First-principles data

strontium chromium oxide Sr4Cr3O9 (P1, triclinic) by r2SCAN+U → largest phonon frequency in the Brillouin zone 687 1/cm, mean phonon frequency 325 1/cm, Debye temperature Θ_D based on the mean phonon frequency ⟨ω⟩ 623 K, widest gap in the phonon density of states 0 1/cm, energy of zero-point lattice vibrations 60.4 meV per atom, specific heat c_v at 298 K 0.488 J g⁻¹ K⁻¹
SrRu4Sb12 (Im-3) by r2SCAN → largest phonon frequency in the Brillouin zone 221 1/cm, mean phonon frequency 137 1/cm, Debye temperature Θ_D based on the mean phonon frequency ⟨ω⟩ 263 K, widest gap in the phonon density of states 0 1/cm, energy of zero-point lattice vibrations 25.5 meV per atom, specific heat c_v at 298 K 0.208 J g⁻¹ K⁻¹
barium silver scandium telluride BaAgScTe3 (Cmcm, orthorhombic) by r2SCAN+rVV10 → largest phonon frequency in the Brillouin zone 220 1/cm, highest long-wavelength LO phonon frequency ω_LO 220 1/cm, mean phonon frequency 102 1/cm, Debye temperature Θ_D based on the mean phonon frequency ⟨ω⟩ 196 K, widest gap in the phonon density of states 0 1/cm, energy of zero-point lattice vibrations 19.0 meV per atom
barium ruthenium oxide Ba4Ru3O10 (Cmce, orthorhombic) by r2SCAN → largest phonon frequency in the Brillouin zone 749 1/cm, highest long-wavelength LO phonon frequency ω_LO 749 1/cm, mean phonon frequency 291 1/cm, Debye temperature Θ_D based on the mean phonon frequency ⟨ω⟩ 558 K, widest gap in the phonon density of states 27 1/cm, energy of zero-point lattice vibrations 54.1 meV per atom [experimental value: Debye temperature 317 K (polycrystal, calorimetric, heat capacity)]
bismuth aluminum bromide Bi5Al3Br12 (R-3c, rhombohedral) by r2SCAN+rVV10 → largest phonon frequency in the Brillouin zone 423 1/cm, highest long-wavelength LO phonon frequency ω_LO 423 1/cm
X2-Sc2SiO5 (C2/c) by r2SCAN → largest phonon frequency in the Brillouin zone 1051 1/cm, highest long-wavelength LO phonon frequency ω_LO 1051 1/cm, mean phonon frequency 442 1/cm, Debye temperature Θ_D based on the mean phonon frequency ⟨ω⟩ 848 K, widest gap in the phonon density of states 138 1/cm, energy of zero-point lattice vibrations 82.2 meV per atom
Li4Ca(BO3)2 (Pnnm, orthorhombic) by r2SCAN → largest phonon frequency in the Brillouin zone 1394 1/cm, mean phonon frequency 504 1/cm, Debye temperature Θ_D based on the mean phonon frequency ⟨ω⟩ 967 K, widest gap in the phonon density of states 277 1/cm, energy of zero-point lattice vibrations 93.8 meV per atom, specific heat c_v at 298 K 1.13 J g⁻¹ K⁻¹
Li4(OH)3Cl (P21/m, monoclinic) by r2SCAN → largest phonon frequency in the Brillouin zone 3798 1/cm, highest long-wavelength LO phonon frequency ω_LO 3798 1/cm, mean phonon frequency 710 1/cm, Debye temperature Θ_D based on the mean phonon frequency ⟨ω⟩ 1362 K, widest gap in the phonon density of states 2951 1/cm, energy of zero-point lattice vibrations 132.0 meV per atom